DFT results

orthorhombic Pb₈S₂Se₃Te₃ (Pmm2), +1% uniaxial deformation along [001] | HSE06@PBE | calculated minimum vertical band gap 0.983 eV
hexagonal TiO₂ (titania) (P6₂22) | PET-MAD-S 1.6 (machine-learned potential) | volume per atom 19.7 Å³/atom; vs observed: TiO2 (P42/mnm): volume = 10.39 Å³/atom (diffraction)